{"formula": "BaPtSnSi2", "sg": "I4mm", "xc": "PBEsol", "bulk modulus [GPa]": 90}
{"formula": "4H-GaSe", "case": "uniaxially strained by -1% along [1-100]", "xc": "rVV10", "volume [Å³/atom]": 25.6, "lab value": "unstrained GaSe (P63mc): volume 24.41 Å³/atom (diffraction)"}
{"formula": "LiCu2VS4", "sg": "P-42m", "xc": "PET-OMat-S (machine-learned potential)", "elastic constant C44 [GPa]": 2.09, "highest zone-centre vibration of the computed cell [cm⁻¹]": 467.7, "Poisson's ratio (Hill average)": 0.319}
{"formula": "ordered In0.25Ga0.75N", "sg": "Amm2", "case": "(001) biaxial strain, ε = -1%", "xc": "r²SCAN", "volume [Å³/atom]": 12.3}